DFT results

- Au2CuIn [Pmmm]: MS2 density of states within about 0.4 eV of the Fermi level 0.289 states/eV per atom
- tetragonal Ba1 Hf1 O6 Sr1 Zr1 [No. 99], 1 + 1 superlattice: DFT-PBEsol volume 14.2 Å³ per atom
- tetragonal Ga1 N2 Sc1 [No. 123]: DFT-PBE formation energy -0.87 eV per atom
- tetragonal Ba4 Bi1 Sb1 [No. 123], 2 + 2 superlattice: DFT-r2SCAN formation energy -1.04 eV per atom
- Mg2Cu2SnSb [P-4m2], 1 + 1 superlattice: SCAN volume 19.3 Å³ per atom
- Mo1 S1 Se1, 2D form, two layers, turned 180°, S over a hollow: DFT-HSE06 computed smallest direct gap 1.621 eV
- SrCaCo2O4 [P4/mmm], 1 + 1 superlattice: DFT-PBE density of states within about 0.4 eV of the Fermi level 0.672 states/eV per atom, spin polarisation near the Fermi level -73.09 %, largest spin moment on one atom 1.801 μB
- hexagonal Co1 Cu1 Mn2 Sn2 [No. 187]: DFT-PBE formation energy 0.07 eV per atom
- Bi1 Sb1 Se2 Te1, 2D form, two layers, parallel, Se over Se: DFT-HSE06 (remark: doubtful: the result may have an error that comes from the set-up or the analysis) ionization potential 5.88 eV
- Mo1 Se2, 2D form: PBE+D2 electron affinity 3.90 eV
- monoclinic Al2 Na6 Zn1 [No. 12]: DFT-r2SCAN density of states within about 0.4 eV of the Fermi level 0.422 states/eV per atom
- Ga1 In1 S1 Se1, 2D form, two layers, parallel, Se over In: DFT-r2SCAN (remark: doubtful) electron affinity 4.79 eV
- Te2 W1, 2D form, two layers, turned 180°, Te over W: DFT-PBEsol computed band gap 1.03 eV
- trigonal Al1 Ga1 N2 [No. 164], 4 + 4 superlattice: HSE06@PBE computed band gap 2.78 eV
- trigonal Al1 As2 Ga1 [No. 156], 2 + 2 superlattice: DFT-PBEsol density 4.489 g/cm³, mean distance to the nearest neighbour 2.453 Å, lattice constant a 4.000 Å, lattice constant c 13.16 Å, mean distance from Ga to its 4 nearest neighbours 2.455 Å, mean distance from Al to its 4 nearest neighbours 2.456 Å
- Se1 Te1 W1, 2D form: DFT (LDA) (remark: doubtful) electron affinity 4.13 eV
- orthorhombic Br2 Cl1 Cs1 Sn1 [No. 47]: DFT-PBEsol formation energy -1.35 eV per atom
- Li2BiSbS4 [P4/mmm], 1 + 1 superlattice: PBE+D3(BJ) volume 20.2 Å³ per atom
- La2Te2BrCl [P21/c], 2 + 2 superlattice: DFT-PBE mean electron effective mass 0.55 electron masses
- In1 Te1, 2D form, two layers, turned 180°, Te over a hollow: r²SCAN+rVV10 electron affinity 3.94 eV
- CdCl2, sheet, two layers, turned 180°, Cl over Cd: DFT (LDA) electron affinity 4.33 eV
- hexagonal Ga1 N1 [No. 194]: GLLB-SC mean electron effective mass 0.17 electron masses [experimental value: Ga1 N1 (P63mc): electron mass = 0.22 m_e (300 K, experimental literature value)]
- In1 Se1, 2D form, two layers, parallel, Se over Se: HSEsol electron affinity 4.37 eV
- tetragonal Al6 Au1 Sn1 [No. 123], 1 + 1 superlattice: PET-OMat-S (machine-learned potential) shear modulus (Hill average) 14.42 GPa, Young's modulus (Hill average) 40.39 GPa, Poisson's ratio (Hill average) 0.401, longitudinal speed of sound in a polycrystal 3.984 km/s, transverse speed of sound in a polycrystal 1.623 km/s, elastic Debye temperature 208.3 K